| formula | symmetry | system | theory | remark | result | experimental value |
|---|---|---|---|---|---|---|
| wolframite InO$_{4}$Ta | P2/c | - | OFR2 | - | calculated widest gap near the Fermi level 3.728 eV; calculated gap between filled and empty levels 3.728 eV | - |
| Y2OS2 | P21/c | P substituting for S (5-fold site), 1 in 16 | HSE06 hybrid DFT | - | calculated widest gap near the Fermi level 1.577 eV; calculated gap between filled and empty levels 1.468 eV; net spin moment of the cell 1 μB; largest spin moment on one atom 0.526 μB | - |
| calcite-type BFeO$_{3}$ | R$\bar{3}$c | - | r2SCAN meta-GGA | - | calculated widest gap near the Fermi level 1.674 eV; calculated gap between filled and empty levels 1.674 eV | - |
| wolframite-type NbO$_{4}$Sc | - | Ta-on-Nb substitution (TaNb), on 1 of 4 sublattice sites | r2SCAN+rVV10 | - | calculated widest gap near the Fermi level 4.056 eV; calculated gap between filled and empty levels 4.056 eV | NbO4Sc (P2/c): optical gap 4.8 eV (from a fit with excitons, not a Tauc plot, at room temperature, by diffuse reflectance, on a powder) |
| smirnite (Bi$_{2}$O$_{5}$Te) | - | - | GW (G₀W₀@r2SCAN) | - | calculated widest gap near the Fermi level 3.294 eV; calculated gap between filled and empty levels 3.294 eV | band gap 3.21 eV |
| rock-salt OSr | Fm$\bar{3}$m | Er-on-Sr substitution (ErSr), Er doping level: 25% | HSE06 hybrid DFT | doubtful | calculated widest gap near the Fermi level 3.750 eV; calculated gap between filled and empty levels 0.000 eV; net spin moment of the cell 2.74 μB; largest spin moment on one atom 2.740 μB | undoped OSr (Fm-3m): band gap 6.0 eV |
| WCl3Br | Immm | neutral Br interstitial, 30-atom cell | B3PW91 | doubtful | calculated widest gap near the Fermi level 1.162 eV | - |
| B$_{7}$Mg | Imma | - | GGA-PBEsol | - | calculated widest gap near the Fermi level 1.404 eV; calculated gap between filled and empty levels 1.404 eV | band gap 1.9 eV (single crystal, UV-vis spectroscopy) |
| BrI$_{2}$Na$_{3}$ | Immm | - | TASK | - | calculated widest gap near the Fermi level 6.694 eV; calculated gap between filled and empty levels 6.694 eV | - |
| Cd$_{3}$MgS$_{3}$Se | P1 | Cu-on-Cd substitution (CuCd) (next to 3 S and 1 Se), on 1 of 12 sublattice sites | B3PW91 | doubtful | calculated widest gap near the Fermi level 1.242 eV; calculated gap between filled and empty levels 1.242 eV | - |
| GeNi$_{2}$SiTi$_{2}$ | R3m | Au-on-Ni substitution (AuNi) (next to 1 Ge, 3 Si and 4 Ti), on 1 of 8 sublattice sites | rSCAN | - | calculated widest gap near the Fermi level 0.581 eV; calculated gap between filled and empty levels 0.000 eV | - |
| InGaP2 | P3m1 | neutral In vacancy, 36-atom cell | PBE0 | doubtful | calculated widest gap near the Fermi level 0.833 eV; net spin moment of the cell 1 μB | undoped InGaP2 (phase not stated): band gap 1.86 eV (lattice-matched to GaAs; varies with ordering) |